Simulation summary

## PrAlO₃ (praseodymium aluminate) (R3̄c, No. 167)
rVV10 results
bulk modulus: 186 GPa

## A15 GaMo₃
PET-OMat (a learned potential that was trained on PBE), at its own relaxed structure and not DFT's results
volume: 15.2 Å³/atom
measured: volume = 15.05 Å³/atom (2 K, diffraction)

## rock-salt lithium bromide
r2SCAN+rVV10 results
lattice constant a: 5.438 Å
measured: a = 5.5 Å (rock-salt, powder X-ray diffraction)

## rock-salt scandium mononitride
r2SCAN+D3 results
volume: 11.2 Å³/atom
measured: volume = 11.39 Å³/atom (diffraction)

## MgO (magnesia)
RPBE results
bulk modulus: 139 GPa
measured: bulk modulus = 164 GPa

## cubic chromium mononitride
r2SCAN+D3 results
remark: without LO-TO splitting
highest zone-center phonon frequency: 394 cm-1
measured: CrN (Fm-3m): highest zone-centre phonon = 403 cm⁻¹ (film, 300 K, far-infrared ellipsometry)

## rock-salt cesium fluoride (Fm3̄m, No. 225)
r2SCAN+rVV10 results
elastic constant C33: 59.5 GPa
elastic constant C44: 6.6 GPa
elastic constant C66: 6.6 GPa
measured: C44 = 7.75 GPa (300 K)

## Heusler GeLiPd₂
MS2 results
lattice constant a: 5.985 Å
measured: a = 6.008 Å (Heusler L21, 300 K, powder XRD)

## L12 Cu3Au (Pm-3m)
r2SCAN+rVV10 results
elastic constant C33: 213 GPa
elastic constant C44: 80.1 GPa
elastic constant C66: 80.1 GPa
measured: C44 = 66.3 GPa (fcc, single crystal, ordered)

## rock-salt lead(II) telluride (Fm3̄m, No. 225)
HSEsol results
TO phonon at Γ: 27.7 cm⁻¹
measured: zone-centre TO phonon = 3.9 meV, or 31.5 cm⁻¹ (far-infrared reflection)

## orthorhombic perovskite barium zirconium sulfide, structure from r2SCAN with the rVV10 vdW correction
DD-r2SCANH with spin-orbit coupling results
calculated least direct gap: 1.93 eV
measured: band gap = 1.7 eV (distorted perovskite, powder, photoluminescence and diffuse reflectance)

## LiYF4 (I41/a)
DFT (r2SCAN) results
elastic constant C33: 173 GPa
elastic constant C44: 41.8 GPa
elastic constant C66: 23.1 GPa
measured: C33 = 156 GPa (single crystal), C44 = 40.9 GPa (tetragonal, single crystal, 298 K), C66 = 17.7 GPa (tetragonal, single crystal, 298 K)

## schafarzikite (FeO₄Sb₂)
BEEF-vdW results
formation energy: -1.22 eV/atom

## pyrope (Al₂Mg₃O₁₂Si₃)
r2SCANh results
highest phonon at Γ with LO-TO splitting: 1083 cm⁻¹

## B₅BaKO₉ (P2₁/c, No. 14)
rev-vdW-DF2 results
formation energy: -2.67 eV/atom

## Pb₃Zr₅ (P6₃/mcm, No. 193)
DFT-PBEsol results
volume: 22.9 Å³/atom
measured: volume = 23.04 Å³/atom (diffraction)

## Bi4O3(BO3)2 (P21/c)
HSE06+D3 results
calculated least direct gap: 4.05 eV
measured: band gap = 3.02 eV

## Fe2TiO4 (Imma)
optB88-vdW results
volume: 10.7 Å³/atom
measured: Fe2TiO4 (Fd-3m): volume = 11.14 Å³/atom (diffraction)

## cotunnite-type calcium hydride (Pnma, No. 62)
optB88-vdW results
volume: 11.6 Å³/atom
measured: volume = 12.23 Å³/atom (293 K, diffraction)

## 2D layered perovskite cesium antimony iodide
revPBE+D3 results
volume: 45.8 Å³/atom
measured: volume = 45.73 Å³/atom (diffraction)

## 2H-tin(IV) sulfide (P3̄m1, No. 164)
r2SCAN+D3 results
remark: of the electrons alone, at long wavelengths
refractive index: 2.59
birefringence: 0.459
measured: refractive index = 2.85 (in the basal plane), size of the birefringence = 0.69 (CdI2 type, single crystal, at 690 nm)

## Cu₂ZnSnS₄ (copper zinc tin sulfide) (I4̄, No. 82)
RPBE results
formation energy: -0.41 eV/atom
measured: formation enthalpy = -468 kJ/mol, or -0.606 eV per atom (at 298 K, by reaction calorimetry from simple sulphides)

## Pd2Al (Pnma)
rev-vdW-DF2 results
lattice constant a: 5.446 Å
lattice constant b: 4.074 Å
lattice constant c: 7.824 Å

## trigonal lithium hexafluorozirconate
r2SCAN0 results
volume: 10.8 Å³/atom
measured: volume = 11.12 Å³/atom (diffraction)

## B2 IrSc (Pm3̄m, No. 221)
MS2 results
lattice constant a: 3.201 Å
measured: a = 3.206 Å

## klockmannite copper monoselenide
DFT (r2SCAN) results
volume: 19.9 Å³/atom
measured: volume = 19.31 Å³/atom (diffraction)

## wurtzite-derived N₃PZn₂
PBE+D3 results
calculated band gap: 2.66 eV
measured: band gap = 3.8 eV (powder, 295 K, diffuse reflectance)

## T′-neodymium cuprate (I4/mmm, No. 139)
PBE0 results
volume: 13.6 Å³/atom
measured: volume = 13.53 Å³/atom (diffraction)

## LaRh (Cmcm, No. 63)
DFT-PBE results
lattice constant a: 3.994 Å
lattice constant b: 11.410 Å
lattice constant c: 4.197 Å

## CGeTi₂ MAX phase
HSEsol results
volume: 12.8 Å³/atom

## AsRb₃S₁₁Ta₂ (Cc, No. 9)
BEEF-vdW results
lattice constant a: 14.869 Å
lattice constant b: 13.375 Å
lattice constant c: 9.916 Å
cell angle β: 98.05 degrees

## triclinic CuWO4 (P-1)
DFT (r2SCAN) results
bulk modulus: 117 GPa
measured: bulk modulus = 139 GPa